Simulation summary

With PBE, we obtain for GeSi2N4 (No. 6) (+0.5% strain applied along the [010] axis) a ΔE vs. the undeformed cell of 0.355 meV/atom and a σ (uniaxial, tension positive) of 2.166 GPa.

Calculations on CdZn2Se3 (P3m1) with PBEsol yield a cell volume per atom of 24.2 Å3/atom.

Calculations on MgZn4S4Se (No. 160) ((0001)-plane biaxial strain: +2.4%) with HSE06 yield a calculated E_g of 2.86 eV.

Calculations on Sn3Si5 (P3m1) with LDA yield a DOS near E_F (about ±0.2 eV) of 0.074 states/eV per atom.

With PBE, we obtain for tetragonal BaC2 (I4/mmm) a static dielectric constant κ of 12.1.

Calculations on CSi3O8 (No. 12) with SCAN yield an electron effective mass m* of 0.73 mₑ.

Calculations on In2AlP2As (No. 156) (biaxially strained by +3% in the (0001) plane, cell otherwise fixed) with r2SCAN yield an electron effective mass m* of 0.07 mₑ.

Calculations on SrMgF4 (No. 166) with PBE yield a C44 of 44.33 GPa.

With Stillinger-Weber (force field), we obtain for HgCdSTe (No. 160) (remark: without LO-TO splitting) an ω_max(Γ) of 347 1/cm.

Calculations on Al4TeSeS2 (No. 156) (at the lattice parameters of Ga4TeSeS2) with GW (G0W0 from PBE) yield a calculated minimum direct band gap of 2.372 eV.

Calculations on 2H delafossite CuInO2 ((11-20)-plane biaxial strain: +1.6%) with PBE yield a cell parameter a of 3.389 Å, a lattice parameter c of 11.87 Å, a volumetric mass density of 6.015 g cm⁻³, a mean nearest-neighbour distance of 1.959 Å, a shortest bond length from O to its first coordination sphere of 1.873 Å and a distance from O to its farthest first-shell neighbor of 1.873 Å.

Calculations on Li4ZrS3O (No. 36) (-0.8% strain applied along the [100] axis) with HSE06@PBE yield a calculated E_g of 3.85 eV.

With LDA, we obtain for a free-standing 2D crystal of In3GaSe3S (remark: doubtful) an EA of 4.49 eV.

Calculations on AlIn2GaO6 (R3) (-4.5% biaxial strain in the (0001) plane, other dimensions held) with PBE yield a mean nearest-neighbour distance of 1.930 Å, a shortest bond length from In to its first coordination sphere of 2.035 Å and a distance from In to its farthest first-shell neighbor of 2.242 Å.

With PBE, we obtain for Zn2SnSiO6 (No. 146) an electron effective mass m* of 0.26 mₑ.

Calculations on delafossite YCuO2 (R-3m) with LAK yield a calculated minimum direct band gap of 3.035 eV.

Experiment gives OsSi (P213) a volume of 13.22 Å³/atom (diffraction). With PBE, we obtain for FeSi-type OsSi (No. 198) a cell volume per atom of 13.7 Å3/atom.

Calculations on AlCu (No. 187) with r2SCAN yield a DOS near E_F (about ±0.2 eV) of 0.217 states/eV per atom.

Calculations on BaPbTi2O6 (No. 25) ([001]–[010] shear strain: +4.5%) with PBE yield a calculated minimum direct band gap of 2.241 eV.

Calculations on Mg2ScTa (No. 25) (biaxially strained by +2% in the (001) plane, cell otherwise fixed) with MACE-MPA-0 (machine-learned potential) yield a ΔE vs. the undeformed cell of 8.043 meV/atom and a mean in-plane stress (negative in compression) of 2.991 GPa.

When unstrained LaAlO3 (perovskite, R-3c) is measured, a = 3.778 Å (pseudocubic one-formula cell). When unstrained LaAlO3 (pseudocubic perovskite, R-3c) is measured, the density is 6.51 g/cm³ (single crystal, 298 K). Calculations on rhombohedral LaAlO3 (+1.6% strain applied along the [1-100] axis) with LDA yield a cell parameter a of 5.365 Å, a lattice parameter c of 12.93 Å, a volumetric mass density of 6.688 g cm⁻³, a mean nearest-neighbour distance of 2.006 Å, a shortest bond length from La to its first coordination sphere of 2.483 Å and a distance from La to its farthest first-shell neighbor of 2.885 Å.

With GLLB-SC, we obtain for Pb2OS (No. 115) a hole eff. mass (directional harmonic avg.) of 0.746 mₑ.

With PBEsol, we obtain for ZrMoN2 (No. 164) ((0001)-plane biaxial strain: +1%) a ΔE vs. the undeformed cell of 3.371 meV/atom and a mean in-plane stress (negative in compression) of 5.271 GPa.

Calculations on K2SrCo2F8 (No. 166) with PBE+U yield a net spin moment of 0.46 μB/atom.